hybrid DFT (HSE06) predicts that Ru7Rh2Ni [P3m1] (-4.5% (0001) biaxial strain, out-of-plane dimension fixed) has a density of electronic states g(E) within roughly 0.2 eV on either side of the Fermi level of 0.615 states/eV per atom, a strain energy Es of 152.0 meV per atom and a mean in-plane stress (negative in compression) of -47.19 GPa.
HSE12s predicts that Fe6GaMg [P4/mmm] (remark: doubtful: it relaxed to a cell whose proportions differ from the given one's by over 8%) has a density of electronic states g(E) within roughly 0.2 eV on either side of the Fermi level of 0.399 states/eV per atom, a spin polarisation near the Fermi level of -45.00 % and a largest atomic spin magnetic moment of 3.323 μB.
HSE12 gives Hf3TeS5 [P31m] a calculated minimum direct energy gap of 2.244 eV.
r²SCAN-L predicts that YPd2Al [P63/mmc] (+2% biaxial strain in the (0001) plane) has a density of electronic states g(E) within roughly 0.2 eV on either side of the Fermi level of 0.575 states/eV per atom and a mean in-plane stress (negative in compression) of 3.526 GPa.
SG4 gives AlInSe3 [R3m] a calculated VBM–CBM gap of 1.18 eV.
OFR2 gives Hf4MoGa [P4/mcc] an enthalpy of formation of -0.16 eV atom⁻¹.
r²SCAN+D3(BJ) gives In4AlN3As2 [Cm] a calculated VBM–CBM gap of 0.00 eV.
PET-OMat-S (machine-learned potential) gives Cu2CdSiS4 [Aem2] a bulk modulus B0 of 59 GPa.
r²SCAN+rVV10 gives Pt2TaTe6 [C2/m] a volume of 27.6 Å³ per atom.
DFT (r2SCAN) gives LiMgPtPb [F-43m] a volume of 17.9 Å³ per atom.
PBE0-1/3 gives C12H10CuN12 [P-1] a net magnetic moment μ of 0.03 μ_B/atom.
r²SCAN50 gives 3R-AgInO2 a calculated minimum direct energy gap of 5.751 eV. In experiments on it, the smallest direct gap is 3.0 eV (3-layer polytype, powder, diffuse reflectance).
DFT (PBEsol) predicts that Sc2FeIn4Sn2 [I4/mmm] has a wavenumber of the lowest-lying optical phonon at the Brillouin zone centre (negative if imaginary) of 43.76 cm⁻¹.
revTPSS gives CaV2O6 [C2/m] a calculated VBM–CBM gap of 2.92 eV.
TPSS predicts that Ba2SrCaP2O [Cmme] has a calculated VBM–CBM gap of 0.60 eV.
SevenNet-0 (machine-learned potential) predicts that LiLa2FeO6 [R-3] ([0001] axis strained uniaxially by +1.5%) (remark: not the ground state) has a strain energy Es of 0.862 meV per atom and a stress along the uniaxial loading direction (positive for tension) of 1.534 GPa.